| Compound | Space group | System | experiment | Functional | Remark | Result |
|---|---|---|---|---|---|---|
| tetragonal Pd12V2NbTi | I4/mmm | - | - | DFT-PBEsol | - | magnetic moment per atom 0.2 μB per atom |
| trigonal PtNbHfS6 | P3m1 | - | - | rev-vdW-DF2 | - | cell volume per atom 20 Å³ per atom |
| rock-salt germanium monosulfide | Fm-3m | under an applied pressure of 2 GPa | GeS (Pnma) at ambient pressure: volume = 20.54 Å³/atom (diffraction) | r²SCAN+rVV10 | - | cell volume per atom 19 Å³ per atom |
| tetragonal InAlAu2Ti2 | P-4m2 | - | - | WC | doubtful | directionally averaged hole effective mass (harmonic mean) 1.029 m_0 |
| monoclinic TaZr2S6 | C2/m | - | - | DFT-r2SCAN | doubtful: it includes the strain energy of another functional's geometry | E_form -1.6 eV/atom |
| orthorhombic Al3Cu3Ni3NbTi2 | Imm2 | under an applied pressure of 20 GPa | - | DFT-PBEsol | - | electronic density of states near the Fermi level (within about 0.4 eV) 0.342 states/eV per atom |
| monoclinic C6H7NSe3 | P21/m | - | - | HSE06+D3 | - | computed E_gap 1.8 eV |
| tetragonal TaPb2ScO6 | P4/mmm | - | - | DFT-r2SCAN | - | mass per unit volume 9.065 g/cm^3; average distance from each atom to its closest neighbor 2.145 Å; a 4.056 Å; c 8.197 Å; average distance from the Ta site to its 6 nearest neighbors 2.006 Å |